{"formula": "orthorhombic MnFe2Ni3", "sg": "Pmma", "case": "+1.5% [001] uniaxial strain", "xc": "MEAM (force field)", "atomic volume [A^3/atom]": 11.6}
{"formula": "hexagonal AgIn3", "sg": "P-6m2", "xc": "LDA", "atomic volume [A^3/atom]": 21.7}
{"formula": "face-centered cubic gold", "xc": "revPBE", "atomic volume [A^3/atom]": 18.6, "measured": "volume 16.88 Å³/atom (293 K, diffraction)"}
{"formula": "hexagonal In2GaAlO6", "sg": "P-6m2", "case": "+2% equibiaxial strain in (11-20)", "xc": "GGA-PBEsol", "atomic volume [A^3/atom]": 11.5}
{"formula": "Pb2ZrTiO6", "sg": "Pmm2", "case": "+0.75% biaxial strain in the (010) plane", "xc": "GGA-PBEsol", "atomic volume [A^3/atom]": 13.7}
{"formula": "Ge3SSeTe", "sg": "P3m1", "xc": "PET-OMat-S (machine-learned potential)", "atomic volume [A^3/atom]": 24.4}
{"formula": "rhombohedral YBiAl2O6", "sg": "R32", "xc": "MACE-MPA-0 (machine-learned potential)", "atomic volume [A^3/atom]": 10.8}
{"formula": "tetragonal NaAg2SbS4", "sg": "I-42m", "xc": "LDA", "atomic volume [A^3/atom]": 23.7}
{"formula": "monoclinic zirconia", "sg": "P21/c", "xc": "rigid-ion Morse (force field)", "atomic volume [A^3/atom]": 11.8, "measured": "volume 11.73 Å³/atom (298 K, diffraction)"}
{"formula": "demicheleite-(Br) (bismuth sulfobromide)", "xc": "PET-OMAD-S+D3(BJ) (machine-learned potential)", "atomic volume [A^3/atom]": 24.9, "measured": "volume 26.00 Å³/atom (diffraction)"}
{"formula": "cubic AuScPb2", "sg": "Fm-3m", "xc": "PET-MAD-S 1.6 (machine-learned potential)", "atomic volume [A^3/atom]": 24.2}
{"formula": "V4CuAs", "sg": "P4/mcc", "xc": "GGA-PBE", "atomic volume [A^3/atom]": 13.8}
{"formula": "cubic molybdenum", "sg": "Im-3m", "case": "+1.6% equibiaxial strain in (001)", "xc": "GGA-PBE", "atomic volume [A^3/atom]": 16.1, "measured": "unstrained Mo (Im-3m): volume 15.59 Å³/atom (diffraction)"}
{"formula": "rhombohedral Al5PAs4", "sg": "R3m", "case": "+2% equibiaxial strain in (0001)", "xc": "GGA-PBE", "atomic volume [A^3/atom]": 23.7}
{"formula": "GeSiS2Se2", "sg": "C2", "xc": "LDA", "atomic volume [A^3/atom]": 23.2}
{"formula": "rhombohedral AgPd3Zn4", "sg": "R-3m", "case": "at 2 GPa", "xc": "GGA-PBEsol", "atomic volume [A^3/atom]": 14.2}